Q: What does r2SCAN give for CoAl5(BO3)6 [P-3]?
A: The E_f is -2.78 eV atom⁻¹.

Task: estimate the r2SCAN result for Fe3Al7N10 [R3m].
Answer: shear modulus μ 104 GPa and Young's modulus E 266 GPa

Task: estimate the r2SCAN result for cubic Sc3WN [Pm-3m].
Answer: K0 125 GPa

Task: estimate the r2SCANh result for triclinic Cs2LuGaO4 [P1].
Answer: high-frequency dielectric constant 2.96, frequency of the softest optical mode at the Brillouin-zone center 12 1/cm and highest Γ-point phonon frequency including LO–TO splitting 833 1/cm

Q: What does r2SCAN+rVV10 give for cubic La3S4 [I-43d]?
A: The volume per atom is 23.7 Å3/atom.
Experimentally, it has a volume of 23.76 Å³/atom (diffraction).

Task: estimate the HSE06 result for orthorhombic ordered Sn0.25Ge0.75B3 [Ima2].
Answer: volume per atom 11.0 Å3/atom

Q: What does r2SCAN give for monoclinic NaCaTi2W2Co4GeAs5 [Pm]?
A: The ρ_calc is 7.31 g/cc and the energy relative to competing phases is 28 meV atom⁻¹.

Q: What does r2SCAN give for a (1 0 0) slab of α-SrCN2?
A: The surface energy σ is 0.44 J/m2.